Simulation summary

Formula & Space group & experiment & Functional & Result \\
\hline
schafarzikite-type zinc antimonite & - & - & HSE06 hybrid DFT & calculated E$_g$^dir 3.66 eV \\
Sc$_2$BaF$_8$ & C2/m & - & HSE06 hybrid DFT & calculated E$_g$^dir 8.06 eV \\
Bi6O8S & R-3 & - & HSE06 hybrid DFT & calculated E$_g$^dir 3.22 eV; density 8.11 g/cm3; energy above the convex hull of competing phases 43 meV per atom \\
silicon disulfide & P2$_1$/c & - & HSE06 hybrid DFT & calculated E$_g$^dir 4.12 eV \\
LaLuO3 & Pnma & optical gap 5.6 eV (perovskite), optical gap 5.6 eV (at an unstated temperature, on a single crystal) & HSE06 hybrid DFT & calculated E$_g$^dir 6.36 eV; calculated fundamental gap including spin–orbit effects 6.33 eV; density 8.19 g/cm3; energy above the convex hull of competing phases 9 meV per atom \\
Mn$_3$Mg$_8$O$_{11}$ & R$\bar{3}$m & - & HSE06 hybrid DFT & calculated E$_g$^dir 4.13 eV \\
CaIn2Se4 & R-3m & - & r²SCAN+rVV10 & calculated E$_g$^dir 0.39 eV \\
Ti$_3$Mn$_2$O$_8$ & P4$_3$32 & - & HSE06 hybrid DFT & calculated E$_g$^dir 3.67 eV \\